Calculations on CaBO3H (P2_1) with DFT-HSE06 yield a calculated minimum vertical gap between the valence and conduction bands of 6.50 eV.
Calculations on MgPb3Te2I4 (P-3m1) with DFT-HSE06 yield a calculated minimum vertical gap between the valence and conduction bands of 1.79 eV.
Calculations on AuMgAs (Cmcm) with DFT-HSE06 yield a calculated minimum vertical gap between the valence and conduction bands of 1.55 eV and a volumetric mass density of 6.63 g/cm3.
Calculations on CsBr4Cl (Pnma) with DFT-HSE06 yield a calculated minimum vertical gap between the valence and conduction bands of 3.16 eV.
Calculations on In6S7 (hexaindium heptasulfide) (P2_1/m) with DFT-r2SCAN yield a calculated minimum vertical gap between the valence and conduction bands of 0.46 eV. When it is measured, the band gap is 0.64 eV (single crystal, electrical conductivity and Hall coefficient against temperature).
Calculations on KBF4 (potassium fluoroborate) (I4_1/amd) with DFT-HSE06 yield a calculated minimum vertical gap between the valence and conduction bands of 10.32 eV.
With DFT-PBEsol, we obtain for NaCs2SbSe4 (I-42m) a calculated minimum vertical gap between the valence and conduction bands of 1.59 eV.
Calculations on BeGeP2 (P-4m2) with DFT-HSE06 yield a calculated minimum vertical gap between the valence and conduction bands of 1.84 eV.
With DFT-HSE06, we obtain for In2TeSeCl2 (Cm) a calculated minimum vertical gap between the valence and conduction bands of 2.37 eV.
With DFT-r2SCAN, we obtain for BaCdOS (P63mc) a calculated minimum vertical gap between the valence and conduction bands of 2.40 eV.
Calculations on BiCs3S4 (R3c) with DFT-r2SCAN yield a calculated minimum vertical gap between the valence and conduction bands of 1.72 eV.
With DFT-HSE06, we obtain for Nb3Ba4CsO12 (R-3m) a calculated minimum vertical gap between the valence and conduction bands of 5.99 eV.
With r2SCANh, we obtain for Ti2CdBaO6 (R3) a calculated minimum vertical gap between the valence and conduction bands of 3.87 eV and a volumetric mass density of 6.04 g/cm3.
With r2SCAN+rVV10, we obtain for TlNaO (I4/m) a calculated minimum vertical gap between the valence and conduction bands of 1.42 eV.
Calculations on K2PbF6 (P-3m1) with DFT-HSE06 yield a calculated minimum vertical gap between the valence and conduction bands of 5.54 eV.
With r2SCAN+rVV10, we obtain for Na2KSbS4 (I-42m) a calculated minimum vertical gap between the valence and conduction bands of 2.43 eV.